When triclinic AuSc3O6 (No. 2) is calculated with HSE06, the calculated band gap is 3.47 eV.

When orthorhombic SnWO4 is calculated with PET-OMat-S (machine-learned potential), the mean atomic volume is 14.3 A^3/atom. In experiments on it, the volume is 13.65 Å³/atom (diffraction).